Computed values

oxyapatite (Ca10O(PO4)6); DFT (r2SCAN); average volume per atom: 12.9 A^3/atom
aluminium monosulfide (P63/mmc, #194); r2SCAN+D4; average volume per atom: 21.9 A^3/atom
RbV3O8 (P21/m); r2SCAN+rVV10; average volume per atom: 13.3 A^3/atom
GdW3(N3)24 (P3, #143); r2SCAN+rVV10; average volume per atom: 14.7 A^3/atom
MgPdTe (F-43m, #216); DFT (PBEsol); average volume per atom: 21.1 A^3/atom
GaTi4Ge2SbO16 (Pmma, #51); r2SCAN+rVV10; average volume per atom: 10.3 A^3/atom
Lu15AgBi16O48 (P1, #1); r2SCANh; average volume per atom: 15.3 A^3/atom
GeSi3H2Cl2 (Pm); DFT (r2SCAN); average volume per atom: 21.8 A^3/atom
Ge3Mo4N3 (P63/mcm, #193); DFT (r2SCAN); average volume per atom: 13.1 A^3/atom
Pt2ZrAl (P63/mmc); DFT (r2SCAN); average volume per atom: 17.1 A^3/atom
HfW4C5 (P63/mmc, #194); DFT (r2SCAN); average volume per atom: 10.7 A^3/atom
Tl2WO6 (P2/c); r2SCAN+rVV10; average volume per atom: 12.8 A^3/atom
ZnTiGeO5 (Cc), no spin; DFT (r2SCAN); average volume per atom: 10.1 A^3/atom
TiZn16Sn8Si7P32 (P-4, #81); r2SCANh; average volume per atom: 20.8 A^3/atom
Ni2P (Fm-3m); DFT (r2SCAN); average volume per atom: 11.7 A^3/atom [measured: Ni2P (P-62m): volume 11.17 Å³/atom (diffraction)]
NaCu2Ta4O12 (Pmmn, #59); DFT (r2SCAN); average volume per atom: 11.5 A^3/atom
Pb2MnO4 (P42/mbc, #135); r2SCAN+U; average volume per atom: 15.5 A^3/atom [measured: Pb2MnO4 (P-421c): volume 14.98 Å³/atom (diffraction)]
GeSi9 (I-4, #82); DFT (r2SCAN); average volume per atom: 20.3 A^3/atom
Re5PtB (Cmcm, #63); DFT (r2SCAN); average volume per atom: 13.4 A^3/atom
Zn3OF4 (Cmcm, #63); r2SCAN+rVV10; average volume per atom: 12.2 A^3/atom
Hf4Zr3SbO16 (P1, #1); DFT (r2SCAN); average volume per atom: 11.7 A^3/atom
Be7H12F2 (P32, #145); DFT (r2SCAN); average volume per atom: 8.3 A^3/atom
TiMnSi (Pnma, #62); DFT (r2SCAN); average volume per atom: 14.2 A^3/atom
CsCuNpSe2S (Cmcm, #63); DFT (r2SCAN); average volume per atom: 28.3 A^3/atom